First-principles data

Formula  Symmetry  Method  Volume [Å³ per atom]  measured
Ru2VIn  P4/mmm  r2SCAN meta-GGA  14.9  -
ScGaO3  P63cm  r2SCAN meta-GGA  10.9  -
Y2PdGe  P21/m  r2SCAN meta-GGA  23.0  -
Co3Rh  P-6m2  r2SCAN meta-GGA  11.7  -
Y2Ir5B4  Fmmm  r2SCAN meta-GGA  13.8  -
Li2WF6  P42/mnm  r²SCAN+U  11.1  -
Eu3(BO3)2  C2/c  r2SCAN meta-GGA  13.5  Eu3(BO3)2 (R-3c): volume = 13.54 Å³/atom (diffraction)
RbCu4Se3  P4/mmm  r2SCAN meta-GGA  20.2  -
HoNiHg  P-62m  r2SCAN meta-GGA  19.2  -
BaNi2Cu3  P6/mmm  r2SCAN meta-GGA  15.6  -
Zn2SiO4-III  Pnma  r²SCANh  12.3  Zn2SiO4 (R-3): volume = 12.52 Å³/atom (diffraction)
Na15Sn4  I-43d  r2SCAN meta-GGA  29.4  volume = 29.85 Å³/atom (diffraction)